We ran PBEsol on Ni2PdSn (Cmcm) (on the lattice of Ni2AuSn) and found that its calculated band gap is 0.00 eV. We ran EAM (force field) on PtCu$_2$ (C2/m) (remark: without LO-TO splitting) and found that its highest Γ-point phonon frequency is 261 1/cm. We ran HSE06 on Li$_2$CaZnSb$_2$ (P$\bar{4}$m2) and found that its calculated band gap is 1.21 eV. When La$_2$SnN (R$\bar{3}$m) is calculated with r2SCAN, the density ρ is 6.730 g/cm³, the average nearest-neighbor distance is 2.821 Å, the a is 3.779 Å, the c is 24.58 Å and the average of the 3 shortest interatomic distances from the La site is 2.616 Å. We ran PBEsol on Zn$_6$S$_5$Se (Pmm2) and found that its ΔE$_f$ is -0.80 eV/atom. We ran r2SCAN on Ca$_3$InO (Pm$\bar{3}$m) and found that its ΔE$_f$ is -1.58 eV/atom. We ran r2SCAN on AsPO4 (Cmcm) and found that its cell volume per atom is 13.3 Å³/atom. Measurements on AsPO4 (Pnma) find a volume of 12.71 Å³/atom (diffraction). We ran Stillinger-Weber (force field) on Hg$_5$SeTe$_4$ (R3m) and found that its frequency of the lowest Γ-point optical mode (negative values denote imaginary frequencies) is 21.88 1/cm.